compound; space group; system; functional; remark; volume per atom [Å³/atom]; measured
Li2Co6Pd2In3; P63/mmc; -; DFT (PBE); -; 14.9; -
WSiC2; P3m1; ε_[11-20] = -0.5%, uniaxial; DFT (PBEsol); -; 11.4; -
TiGeO4; P21/c; ε_[100] = -1.5%, uniaxial; rigid-ion Morse (force field); -; 9.9; -
B2 CoHf; Pm-3m; -; DFT (PBE); not the ground state; 15.9; volume = 15.84 Å³/atom (diffraction)
wurtzite AlSb; P63mc; -; r2SCAN meta-GGA; -; 29.6; AlSb (F-43m): volume = 28.86 Å³/atom (diffraction)
Ba3PtCrO6; C2/c; -; PBE+U; -; 16.2; -
antifluorite Mg2Sn; Fm-3m; -; DFT (PBEsol); -; 25.6; volume = 25.73 Å³/atom (diffraction)
hcp metallic rhodium; P63/mmc; -; PET-OMat-S (machine-learned potential); -; 14.1; Rh (Fm-3m): volume = 13.75 Å³/atom (diffraction)